Computed values

| Formula | Symmetry | System | experiment | Theory | Remark | Result |
|---|---|---|---|---|---|---|
| Sr₂Ni₂SnSi₃ | Cm | - | - | DFT (r2SCAN) | - | electronic density of states near the Fermi level (within about 0.4 eV) 0.418 states/eV per atom |
| Hf4GaSe8 | F-43m | - | - | TPSS | - | electronic density of states near the Fermi level (within about 0.4 eV) 0.437 states/eV per atom |
| TaIrSi | Pnma | - | - | HSE12s | - | electronic density of states near the Fermi level (within about 0.4 eV) 0.182 states/eV per atom |
| ZrNbSnS₆ | P3̄1c | - | - | r²SCAN+D3(BJ) | - | electronic density of states near the Fermi level (within about 0.4 eV) 0.245 states/eV per atom |
| Cr3Mo3Sn2 | R-3 | on the lattice of V3Mo3Sn2 | - | DFT-PBEsol | - | electronic density of states near the Fermi level (within about 0.4 eV) 0.853 states/eV per atom |
| Sc₃BiN₂ | P6₃/mmc | - | - | DFT-PBEsol | - | electronic density of states near the Fermi level (within about 0.4 eV) 0.365 states/eV per atom |
| HfNbTaTiC₄ | P1̄ | -0.8% (100) biaxial strain | - | DFT (r2SCAN) | - | electronic density of states near the Fermi level (within about 0.4 eV) 0.273 states/eV per atom; energy relative to the unstrained structure 2.816 meV per atom; average of the two in-plane principal stresses (tension taken as positive) -5.103 GPa |
| ordered NbAl₀.₅Ga₀.₅ | P2/c | - | - | DFT (r2SCAN) | - | electronic density of states near the Fermi level (within about 0.4 eV) 0.337 states/eV per atom |
| C₄N₅S₃ | P1̄ | pressurized to 2 GPa | - | rVV10 | - | electronic density of states near the Fermi level (within about 0.4 eV) 0.166 states/eV per atom |
| Fe₂CuAl₂Ga | I4/mmm | - | - | MVS | - | electronic density of states near the Fermi level (within about 0.4 eV) 0.727 states/eV per atom; maximum local spin moment 2.103 μ_B |
| α-Ti₃C₂Si | - | - | - | mTASK | - | electronic density of states near the Fermi level (within about 0.4 eV) 0.277 states/eV per atom |
| AgTiSnS₄ | Imma | +2% [001] uniaxial strain | - | DFT-PBEsol | - | electronic density of states near the Fermi level (within about 0.4 eV) 0.323 states/eV per atom; energy relative to the unstrained structure 1.400 meV per atom; uniaxial tensile stress (negative in compression) 1.144 GPa |
| L10 MnNi | P4/mmm | - | - | DFT (LDA) | - | electronic density of states near the Fermi level (within about 0.4 eV) 1.086 states/eV per atom; maximum local spin moment 2.890 μ_B |
| Cd₂SnHg₃Te₆ | Cm | pressurized to 6 GPa | - | WC | - | electronic density of states near the Fermi level (within about 0.4 eV) 0.303 states/eV per atom |
| TaNbC2 | C2/m | - | - | DFT-PBEsol | - | electronic density of states near the Fermi level (within about 0.4 eV) 0.335 states/eV per atom |
| Ti4CoNi3Si4 | Pm | -4.5% uniaxial strain along [010], other dimensions held | - | mBEEF | - | electronic density of states near the Fermi level (within about 0.4 eV) 0.539 states/eV per atom |
| Sr₃Cu₂Fe₂O₅Se₂ | I4/mmm | - | ordered moment 3.6 μB (for Fe, 2 K, neutron powder diffraction) | DFT (LDA) | - | electronic density of states near the Fermi level (within about 0.4 eV) 0.357 states/eV per atom; degree of spin polarisation around EF -26.90 %; maximum local spin moment 2.992 μ_B |
| TaPb₂ | Fddd | - | - | WC | - | electronic density of states near the Fermi level (within about 0.4 eV) 0.543 states/eV per atom |
| Zr8Fe3Pt | C222 | - | - | DFT-PBEsol | - | electronic density of states near the Fermi level (within about 0.4 eV) 1.141 states/eV per atom |
| Ni₄Au₃ | I4/mmm | ferromagnetic order | - | DFT (LDA) | - | electronic density of states near the Fermi level (within about 0.4 eV) 1.318 states/eV per atom; degree of spin polarisation around EF -46.40 %; maximum local spin moment 0.477 μ_B |
| RhAgP₂O₈ | C2/m | +3% (001) biaxial strain | - | DFT (r2SCAN) | doubtful | electronic density of states near the Fermi level (within about 0.4 eV) 0.443 states/eV per atom; energy relative to the unstrained structure 11.17 meV per atom |
| Ag₁₃In₃ | Amm2 | -1% [100] uniaxial strain | - | BEEF-vdW | - | electronic density of states near the Fermi level (within about 0.4 eV) 0.305 states/eV per atom; energy relative to the unstrained structure 0.137 meV per atom; uniaxial tensile stress (negative in compression) -0.253 GPa |
| Mn₂AlSi | I4/mmm | nonmagnetic calculation | - | DFT-PBEsol | - | electronic density of states near the Fermi level (within about 0.4 eV) 1.433 states/eV per atom; energy difference ΔE with respect to the ferromagnetically initialised state 60.12 meV per Mn atom |
| MgYPd4SnPb | C2/m | at 5 GPa | - | DFT-PBEsol | - | electronic density of states near the Fermi level (within about 0.4 eV) 0.411 states/eV per atom |
| VTi5C6 | C2/m | -0.75% biaxial strain in the (100) plane | - | DFT (r2SCAN) | - | electronic density of states near the Fermi level (within about 0.4 eV) 0.236 states/eV per atom; energy relative to the unstrained structure 2.275 meV per atom; average of the two in-plane principal stresses (tension taken as positive) -4.678 GPa |
| Hf₃TaS₂Te₅Se | Pm | -1.5% (010) biaxial strain | - | DFT (LDA) | - | electronic density of states near the Fermi level (within about 0.4 eV) 0.409 states/eV per atom |
| TiNbMo₁₄ | Cmmm | +1.5% [001] uniaxial strain | - | DFT-PBEsol | - | electronic density of states near the Fermi level (within about 0.4 eV) 0.595 states/eV per atom; uniaxial tensile stress (negative in compression) 4.171 GPa |
| Ni₁₀HgAu | C2/m | under +4.5% shear between [010] and [100] | - | HSE12s | doubtful: the cells may be in different spin or electronic states, so their differences needn't come from the stated change | electronic density of states near the Fermi level (within about 0.4 eV) 0.213 states/eV per atom; degree of spin polarisation around EF -0.15 %; maximum local spin moment 0.951 μ_B |
| LaY₃Si₄ | Cm | ordered, space group Cm, 39% unlike pairs | - | DFT (r2SCAN) | - | electronic density of states near the Fermi level (within about 0.4 eV) 0.574 states/eV per atom; total energy with respect to the Amm2 configuration with 39% unlike-atom pairs -11.15 meV per atom |
| CrTi₅ZrN₇ | R3m | - | - | DFT-PBEsol | - | electronic density of states near the Fermi level (within about 0.4 eV) 0.402 states/eV per atom; degree of spin polarisation around EF 1.20 %; maximum local spin moment 1.944 μ_B |
| TiMo3Se7Te | P3m1 | - | - | r²SCAN+D3(BJ) | - | electronic density of states near the Fermi level (within about 0.4 eV) 0.186 states/eV per atom |
| CMn₂ | C2/m | ↑↓↑↓ spin order | - | DFT (r2SCAN) | - | electronic density of states near the Fermi level (within about 0.4 eV) 0.556 states/eV per atom; maximum local spin moment 2.745 μ_B |